DFT results

With SevenNet-l3i5 (machine-learned potential), we obtain for GaSc6N7 (Immm) a volume of 11.3 Å^3/atom.

With MACE-MPA-0+D3(BJ) (machine-learned potential), we obtain for ScZnInO4 (R3m) (-1% biaxial strain in the (0001) plane) a volume of 12.7 Å^3/atom.

With PW91, we obtain for GeSi2 (P-3m1) (+3.6% biaxial strain in the (0001) plane) a volume of 23.1 Å^3/atom.

Experimentally, unstrained FeSi2 (P4/mmm) has a volume of 12.88 Å³/atom (diffraction). With PBE, we obtain for α-FeSi2 (-0.75% uniaxial strain along [100]) a volume of 12.6 Å^3/atom.